DFT results

| Crystal | Space group | Method | Result | observed |
|---|---|---|---|---|
| KBiP2S6 | #4 | r²SCAN + SOC | r2SCAN band gap with spin-orbit coupling 1.83 eV | band gap = 2.3 eV (powder, 295 K, UV-vis diffuse reflectance) |
| Ca3Pd8Ga | #160 | r2SCAN | absorptive part of the interband relative permittivity at 3 eV 10; absorptive part of the interband relative permittivity at 5 eV 5.7 | - |
| Li3Y2AcS6 | #12 | r2SCAN | average QTAIM charge of Li 0.91 e; average QTAIM charge of Y 2.03 e; average QTAIM charge of Ac 2.05 e; average QTAIM charge of S -1.47 e | - |
| Ba3YFe2O9 | P-3m1 | r²SCAN+U | occupation n_5p per Ba atom 5.9; Ba 5p-band center vs. E_F (occupied states) -10.38 eV; occupation n_4d per Y atom 1.4; Y 4d-band center vs. E_F (occupied states) -2.87 eV; occupation n_3d per Fe atom 5.6; Fe 3d-band center vs. E_F (occupied states) -5.68 eV | - |